Calculated properties

crystal	symmetry	method	remark	result	observed
mackinawite (FeS)	-	HSE06	-	calculated band gap 1.83 eV	FeS (phase not stated): band gap = 0.1 eV
L12 LuAl3	-	PBEsol	-	phonon-limited resistivity at 300 K along the best direction 7.40 μΩ cm; ratio of the highest to the lowest resistivity by direction 1.00; phonon-limited resistivity at 77 K by Ziman's formula 0.82 μΩ cm; rise of the phonon-limited resistivity with temperature at 300 K 0.39 % per K; Drude lifetime of the electrons at 300 K 17.8 fs; plasma energy in PBEsol 6.10 eV	-
KBaNbO4 (potassium barium niobium oxide)	#36	r2SCAN	-	electronic permittivity by r2SCAN 4.07	-
ordered Hg0.5Zn0.5Te	#160	r2SCAN+rVV10	without LO-TO splitting	top optical phonon 175 cm-1	-
PbCrO4 (lead chromium oxide)	#141	r2SCAN+rVV10	-	volume 15.3 Å³/atom	PbCrO4 (P21/c): volume = 14.67 Å³/atom (diffraction)
VMoB2 (vanadium molybdenum boride)	#38	r2SCAN	-	energy of formation -0.74 eV/atom	-
SmZn2Ge2	I4/mmm	r2SCAN	-	volume 19.0 Å³/atom	-
alpha-MnTe	#194	HSE06	-	calculated band gap 1.32 eV	optical gap = 1.25 eV (hexagonal, 300 K, optical absorption and reflection)